We ran PBEsol on Co3IrZr2 (space group No. 166) and found that its lattice constant a is 4.862 Å and its lattice constant c is 12.30 Å. We ran r²SCAN on a neutral native titanium interstitial in PdTi5 (space group No. 123) (24-atom simulation cell) and found that its largest shift of a host atom is 2.114 Å. We ran LAK on molybdenum on the magnesium site (11-fold site) in beta′-Mg9Si5 (1 out of 18) and found that its density of states within about 0.4 eV of the Fermi level is 0.226 states/eV per atom. When the (001) surface of RbMnO4 (space group Pnma) (3.8 Å film) is calculated with PBEsol, the calculated band gap is 2.20 eV. When a neutral missing tin atom (next to 4 Au and 2 Cu) in Au4CuInSn6 (space group No. 1) (24-atom simulation cell) is calculated with optB88-vdW, the density of states within about 0.4 eV of the Fermi level is 0.422 states/eV per atom. When a neutral missing copper atom (9-fold site) in AgAlCu2 (space group No. 99) (32-atom simulation cell, with respect to the elemental phases) is calculated with r2SCAN+SOC, the formation energy is 0.69 eV. When O6PoPtSr (space group No. 149) is calculated with rMS-RPBEl (remark: doubtful), the hole mass (harmonic mean over directions) is 1.946 m_e. We ran r2SCAN+rVV10 on chlorine on the selenium site (site 1 of 2) in Mo2SeTe3 (space group No. 1) (1 out of 4) and found that its substitution energy is 0.54 eV. When Ge2NiTi (space group No. 129) is calculated with PET-OMat-S (machine-learned potential), the volume is 14.7 Å³ per atom. When the (100) facet of GaRh3 (space group No. 59) (film 8.7 angstroms in thickness) is calculated with PET-OMat-S (machine-learned potential), the surface energy is 1.58 J/m². We ran HSE06 on the (100) surface of MnPt7Si2 (space group I4/mmm) (5.9 Å film) (remark: not the ground state) and found that its calculated band gap is 0.00 eV. When S2SeY4 (space group No. 166) is calculated with PBEsol (remark: without LO-TO splitting), the highest zone-center phonon is 313 cm⁻¹. We ran HSE06+D3 on a 2D form of Br2NbSe2 (space group No. 12) (1 layer thick) and found that its ionization energy is 5.92 eV. When iron on the beryllium site in beta-BeO (1 out of 16) is calculated with DSH (remark: doubtful), the calculated widest gap near the Fermi level is 7.491 eV. As measured, undoped BeO (wurtzite, P63mc) has a band gap of 10.6 eV. We ran LDA on the (0001) facet of Ta2W5 (space group No. 166) (film 19.3 angstroms in thickness) and found that its calculated band gap is 0.00 eV. When HgZn4SeTe4 (space group R3m) is calculated with r²SCAN, the lattice constant a is 4.322 Å and the lattice constant c is 53.16 Å.